Ba3CrO5 (I4/mcm, No. 140) by HSE06 => theoretical lowest direct bandgap 3.24 eV
V5Se4 (C2/m, No. 12), (20-1) surface plane by RPBE => ΔE_N (RPBE) 1.16 eV
ErMnSi (Pnma, No. 62), (201) surface plane by r2SCAN => E_surf 1.57 J/m^2
Ba7SrTa32O88 (P312) by HSE06 => theoretical band gap 5.01 eV
HfV2Al4 (I4/mmm, No. 139) by r2SCAN => enthalpy of formation -0.42 eV/atom
RbTl3O5 (Pnma, No. 62) by r2SCAN => enthalpy of formation -0.94 eV/atom
Hf2Ag (I4/mmm, No. 139) by r2SCAN => density 12.64 g/cm^3, decomposition energy (negative if stable) -34 meV per atom, cohesive energy 5.35 eV/atom, electronic DOS g(EF) 0.37 per eV per atom
Hg8Cd15PtSe16S8 (P1, No. 1) by r2SCAN+rVV10 => G-modulus 14 GPa, Young's modulus (Y) 38 GPa
tetragonal silver indium selenide by an optimally tuned hybrid (PBE-based) => optimally tuned short-range exact-exchange fraction 30.9 %, mean-square spread of the Wannier orbital chosen for optimal tuning 2.49 Å²
InSiTe3 (P-31m, No. 162) by G0W0 with spin-orbit coupling => theoretical band gap 0.94 eV
K16Na16(TeSeO2)(TeO3)15 (P1, No. 1) by r2SCAN => mean atomic volume 19.1 A^3/atom
hexagonal germanium dioxide by r2SCAN+rVV10 => energy gain upon hole self-trapping 0.79 eV, single-particle level of the hole polaron measured from the VBM 2.15 eV
Cu2MgSiS4 (I-42m, No. 121) by HSE06 => mean atomic volume 18.9 A^3/atom; vs measured: Cu2MgSiS4 (Pmn21): volume 18.83 Å³/atom (293 K, diffraction)
NbCoSn half-Heusler by r2SCAN => mean atomic volume 17.4 A^3/atom; vs measured: volume 17.57 Å³/atom (diffraction)
MgHfBr6 (R-3, No. 148) by r2SCAN+rVV10 => density 5.06 g/cm^3, decomposition energy (negative if stable) 62 meV per atom, cohesive energy 3.75 eV/atom
Ba3Cu4Sb4 (C2/m, No. 12) by r2SCAN => magnetic moment 0.00 μB per atom